Q: What does PBEsol+DMFT give for a (1 1 0)-oriented Ir₅Ru surface [P4/mmm, No. 123] (film thickness 5.7 Å)?
A: The largest lasting moment of a d shell in the paramagnet is 0.195 μB, the largest instantaneous moment of a d shell is 1.639 μB and the mass enhancement of the quasiparticles is 1.047.

Q: What does r2SCAN meta-GGA give for the (110) surface of MoIr3Al2 [P4/mmm] (4.1 Å film)?
A: The mean distance to the nearest neighbour is 2.557 Å, the distance between the film's outermost nuclei is 2.261 Å and the shortest distance between two atoms is 2.546 Å.

Q: What does DFT-LDA give for Lu replacing Hf in HfS₃ [P2₁/m, No. 11] (substitution level 1/8) (remark: doubtful: it includes the strain energy of another functional's geometry)?
A: The substitution energy is 0.71 eV.

Task: estimate the rev-vdW-DF2 result for Ru substituting for Ga in β-GaS [P63/mmc] (1 in 16) (remark: doubtful).
Answer: net spin moment of the cell 0.034 μB and largest spin moment on one atom 0.034 μB

Q: What does SCAN+rVV10 give for the (110) surface of SrV2O6 [C2/m] (10.0 Å film) (remark: doubtful: the cells may differ in a second way, such as a distortion that only some of them made, so their differences needn't come from the stated change)?
A: The electron affinity is 3.82 eV.

Task: estimate the PET-OMat-S (machine-learned potential) result for AgPd₂Y₄ [R3̄m, No. 166].
Answer: bulk modulus 67 GPa

Q: What does SevenNet-0 (machine-learned potential) give for Pt₄CoV₅ [P4/mmm, No. 123]?
A: The formation energy is -0.46 eV per atom.

Q: What does HSE12s give for Rh replacing Pt in L12 Pt₃Ti [Pm3̄m, No. 221] (substitution level 1/24)?
A: The density of states within about 0.4 eV of the Fermi level is 0.263 states/eV per atom.

Q: What does HSE06 hybrid DFT give for ZnBeTeS [Cm, No. 8]?
A: The mean electron effective mass is 0.38 electron masses.

Task: estimate the DFT-LDA result for a (1 0 0)-oriented TlK₂PO₄ surface [Imm2, No. 44] (film thickness 8.5 Å).
Answer: electron affinity 3.14 eV

Q: What does GGA-PBEsol give for SiGeBi6O14 [C2]?
A: The formation energy is -1.46 eV per atom.

Task: estimate the HSE06 hybrid DFT result for a (1 0 1)-oriented Nb₄TaSi₃ surface [I4/mcm, No. 140] (film thickness 9.0 Å) (remark: doubtful: it includes the strain energy of another functional's geometry).
Answer: surface energy 2.36 J/m²

Task: estimate the GGA-PBEsol result for Zn₅MgSSe₅ [Pm, No. 6].
Answer: mean electron effective mass 0.11 electron masses

Task: estimate the r2SCAN meta-GGA result for CrSr₂N₃ [P1̄, No. 2].
Answer: lattice constant a 5.716 Å, lattice constant b 5.952 Å and lattice constant c 6.644 Å
Experimentally, it has a = 5.718, b = 5.954, c = 6.659 Å (single crystal, 173 K, single-crystal X-ray diffraction, on the paper's own axes).

Q: What does r2SCAN meta-GGA give for Bi substituting for In (site 1 of 2) in In3Te4 [R-3m] (1 in 12) (remark: doubtful: it includes the strain energy of another functional's geometry)?
A: The substitution energy is 0.69 eV.

Task: estimate the evGW@r2SCAN result for Sn₃ZrS₄Se₄ [C2/m, No. 12].
Answer: calculated widest gap near the Fermi level 0.927 eV and calculated gap between filled and empty levels 0.927 eV

Task: estimate the GGA-PBEsol result for CuPt₂Ti [I4/mmm, No. 139].
Answer: volume 14.0 Å³ per atom

Q: What does r2SCAN meta-GGA give for Ga₄Pd₃CuY₃ [Imm2, No. 44]?
A: The volume is 18.7 Å³ per atom.

Q: What does r2SCAN+SOC give for a (1 0 1)-oriented Ta₄HfSi₃ surface [I4/mcm, No. 140] (film thickness 4.5 Å)?
A: The work function is 4.12 eV.

Task: estimate the PBEsol+DMFT result for Mn₃Zr₂Ge₄ [Fmmm, No. 69].
Answer: largest lasting moment of a d shell in the paramagnet 2.191 μB and largest instantaneous moment of a d shell 2.756 μB

Q: What does PBEsol+DMFT give for Os₂RuP₁₂ [P1̄, No. 2]?
A: The largest lasting moment of a d shell in the paramagnet is 0.032 μB and the largest instantaneous moment of a d shell is 1.341 μB.

Q: What does GGA-PBEsol give for SnCo₈Ta₃ [R3m, No. 160]?
A: The volume is 12.3 Å³ per atom.

Q: What does PET-OMAD-S (machine-learned potential) give for neutral interstitial Zr in In₃Zr₅ [P6₃/mcm, No. 193] (supercell of 32 atoms, under zirconium-rich conditions)?
A: The formation energy is 0.91 eV.

Q: What does PET-OMat-S (machine-learned potential) give for Cu₂Ca₂SrBaN₂ [Amm2, No. 38]?
A: The transverse speed of sound in a polycrystal is 2.459 km/s and the elastic Debye temperature is 286.4 K.

Q: What does HSE06 hybrid DFT give for a (1 0 0)-oriented InZn₂AuLa surface [I4̄m2, No. 119] (film thickness 8.7 Å) (remark: doubtful)?
A: The density of states within about 0.2 eV of the Fermi level is 0.386 states/eV per atom.

Task: estimate the MACE-MPA-0 (machine-learned potential) result for Al₈Ga₂P₄Sb₅As [C2, No. 5].
Answer: energy of mixing from GaAl4P2As3 and GaAl4P2Sb3 in the Imm2 structure 12.58 meV/atom

Task: estimate the r2SCAN meta-GGA result for AlB2AsPSb [Cm].
Answer: bulk modulus 102 GPa

Q: What does GGA-PBEsol give for Al replacing Ge in Pd₅YCaGe₂ [P4/mmm, No. 123] (substitution level 1/8)?
A: The density of states within about 0.4 eV of the Fermi level is 0.481 states/eV per atom.

Q: What does HSE06 hybrid DFT give for a (1 0 0)-oriented Mn₂La₂O₃Se₂ surface [I4/mmm, No. 139] (film thickness 6.0 Å) (remark: not the ground state)?
A: The net magnetic moment is 1.04 μB per atom.

Q: What does PBEsol+D3(BJ) give for Cd replacing Ag in Ag₂GeS₃ [Cm, No. 8] (substitution level 1/12) (remark: doubtful: it includes the strain energy of another functional's geometry)?
A: The substitution energy is -0.46 eV.

Q: What does HSE06 hybrid DFT give for Sc₂YN₃ [P4/nmm, No. 129]?
A: The volume is 12.5 Å³ per atom.

Q: What does HSE06 hybrid DFT give for a slab cut parallel to the (001) plane of VHfO₄ (film thickness ca. 10 Å, Miller indices {110} in the underlying tetragonal lattice, S substitution at the outermost O positions)?
A: The density of states within about 0.2 eV of the Fermi level is 0.047 states/eV per atom, the spin polarisation near the Fermi level is 37.27 % and the largest spin moment on one atom is 1.550 μB.